DFT results

r²SCAN predicts that MgSbTe2Br (No. 12) has a formation energy of -0.8 eV/atom. vdW-DF3-opt2 predicts that BaAu (No. 194) has a theoretical band gap of 0.0 eV. PBEsol gives Sr2PtO4 (No. 74) a bulk modulus of 98 GPa. r²SCAN+D3(BJ) predicts that NaAgGa2S4 (No. 121) (remark: doubtful) has a hole mass (harmonic mean over directions) of 1.091 m_e. MACE-MPA-0+D3(BJ) (machine-learned potential) gives K2LuAlO4 (No. 10) a lowest optical phonon at the zone centre (negative if imaginary) of 50.13 cm⁻¹. HSE06 gives chalcopyrite cadmium silicon diphosphide ((001)-plane biaxial strain: -1.5%, cell clamped out of plane) a theoretical smallest direct gap of 2.056 eV. Experimentally, unstrained CdSiP2 (chalcopyrite, I-42d) has a smallest direct gap of 2.65 eV (293 K, thermoreflectance). r²SCAN gives MgCd5S6 (No. 8) ((010) biaxial strain, ε = -3.6%) a longest distance from Cd to its first shell of neighbours of 2.533 Å and a strain normal to the (010) plane of 3.879 %. LDA (VWN) gives A15 V3Ge a theoretical band gap of 0.0 eV. When it is measured, the band gap is 0 eV (A15, a metal, no gap). HSE06+D3(BJ) gives orthorhombic silicon(IV) sulfide (No. 72) (under uniaxial strain of -2.25% in the [010] direction, other dimensions fixed) a theoretical smallest direct gap of 4.205 eV. r²SCAN+SOC gives Zr2TiAu (No. 131) a density of states within about 0.2 eV of the Fermi level of 0.953 states/eV per atom. HSE06 predicts that H4NF (P-43m) (+4.5% shear strain between [110] and [001]) has a theoretical band gap of 8.6 eV. MACE-MPA-0 (machine-learned potential) predicts that TaRh2Al (No. 139) (remark: without LO-TO splitting) has a highest zone-center phonon of 266 cm-1. r²SCAN gives CdSiBr6 (No. 148) a volume of 27 Å³/atom. PBEsol predicts that RuPdSi (No. 216) has a volume of 15 Å³/atom. r²SCAN gives Ba3FeBi2O9 (No. 164) ([11-20]–[1-100] shear strain: +4.5%) a magnetic moment of 0.3 μB/atom. HSEsol gives LiAgS (No. 216) a lowest optical phonon at the zone centre (negative if imaginary) of 157.3 cm⁻¹. PET-OMat-S (machine-learned potential) gives Mo4Cu3Pt (No. 35) a volume of 14 Å³/atom. LDA gives rock-salt SrO (Fm-3m) (+0.75% uniaxial strain along [001]) a volume of 16 Å³/atom. Experiment gives unstrained SrO (Fm-3m) a volume of 14.99 Å³/atom (diffraction). SOGGA predicts that Ti3RuCN (Imm2) (remark: doubtful: it includes the strain energy of another functional's geometry) has a formation energy of -0.8 eV/atom. LDA predicts that ScInAlN3 (No. 156) has a formation energy of -1.2 eV/atom. HSE06 predicts that NbOsSb (No. 216) has a theoretical band gap of 1.0 eV. WC predicts that Ca2Cu3 (No. 164) has a lowest optical phonon at the zone centre (negative if imaginary) of 91.59 cm⁻¹. r²SCAN predicts that Ca5Se4Te (No. 87) ((001) biaxial strain, ε = -2%) has a lattice constant a of 9.334 Å, a lattice constant c of 6.085 Å, a density of 4.033 g/cm³, a mean distance to the nearest neighbour of 2.897 Å, a shortest distance from Te to its first shell of neighbours of 3.043 Å and a longest distance from Te to its first shell of neighbours of 3.057 Å. PBEsol predicts that LiTiRhSn (No. 216) has a shear modulus (Hill average) of 67.18 GPa, a Young's modulus (Hill average) of 173.9 GPa, an elastic constant C11 of 197.2 GPa, an elastic constant C12 of 113.1 GPa and an elastic constant C44 of 91.93 GPa. MACE-MPA-0 (machine-learned potential) predicts that LaIr2Al2 (No. 139) has a volume of 19 Å³/atom. HSE06 predicts that NbMoVCrC2 (P4mm) has a density of states within about 0.2 eV of the Fermi level of 0.427 states/eV per atom, a shear modulus (Hill average) of 179.3 GPa, a Young's modulus (Hill average) of 445.7 GPa, an elastic constant C11 of 518.4 GPa, an elastic constant C12 of 225.3 GPa and an elastic constant C13 of 147.1 GPa. MACE-MPA-0 (machine-learned potential) predicts that Hf4CuGeN2 (No. 187) has a formation energy of -1.0 eV/atom. PBEsol+U predicts that Gd3AlC (Pm-3m) (-3.6% biaxial strain in the (001) plane) has a volume of 22 Å³/atom. SevenNet-l3i5 (machine-learned potential) gives Sn5S3Te2 (C2/m) a volume of 28 Å³/atom. SCAN+rVV10 predicts that ScIn3O4Cl2Br2 (No. 42) has an electron effective mass of 0.36 m_e. MACE-MPA-0 (machine-learned potential) gives Nb5Sn (No. 65) a lowest optical phonon at the zone centre (negative if imaginary) of 84.78 cm⁻¹. PBEsol gives WNi6In (P4/mmm) an elastic constant C33 of 289.9 GPa, an elastic constant C44 of 107.5 GPa, a Poisson's ratio (Hill average) of 0.313, a longitudinal speed of sound in a polycrystal of 5.460 km/s, a transverse speed of sound in a polycrystal of 2.849 km/s and an elastic Debye temperature of 414.6 K.